Computed values

B2 ZrOs by PBEsol → mean atomic volume 17.1 Å³/atom [lab value: volume 17.37 Å³/atom (diffraction)]
TaTiC2 (P4/mmm) by PBEsol → mean atomic volume 10.5 Å³/atom
sphalerite zinc telluride by LDA → mean atomic volume 27.0 Å³/atom [lab value: volume 28.08 Å³/atom (diffraction)]
zinc-blende ZnS (F-43m) by MS2 → mean atomic volume 19.6 Å³/atom [lab value: volume 19.09 Å³/atom (diffraction)]
V3N (P6322) by r²SCAN → mean atomic volume 11.4 Å³/atom
L12 TaIr3 (Pm-3m) by optB88-vdW → mean atomic volume 15.1 Å³/atom [lab value: volume 14.67 Å³/atom (diffraction)]
Al3AsSb2 (P3m1), ε_[0001] = -3%, uniaxial by LAK → mean atomic volume 27.8 Å³/atom
GaAlP2 (P-4m2) by PBEsol → mean atomic volume 20.3 Å³/atom
B1 scandium monosulphide by AM05 → mean atomic volume 17.0 Å³/atom [lab value: volume 17.23 Å³/atom (diffraction)]
B2NP (P-4m2), -1% biaxial strain in the (001) plane by GFN1-xTB (tight binding) → mean atomic volume 8.6 Å³/atom
BeZnSeTe (P3m1), +0.75% equibiaxial strain in (0001) by PET-MAD-S 1.6 (machine-learned potential) → mean atomic volume 23.0 Å³/atom
delafossite copper aluminum dioxide (R-3m), ε_[11-20] = +0.75%, uniaxial by PET-OMAD-S (machine-learned potential) → mean atomic volume 10.0 Å³/atom [lab value: unstrained CuAlO2 (R-3m): volume 10.04 Å³/atom (diffraction)]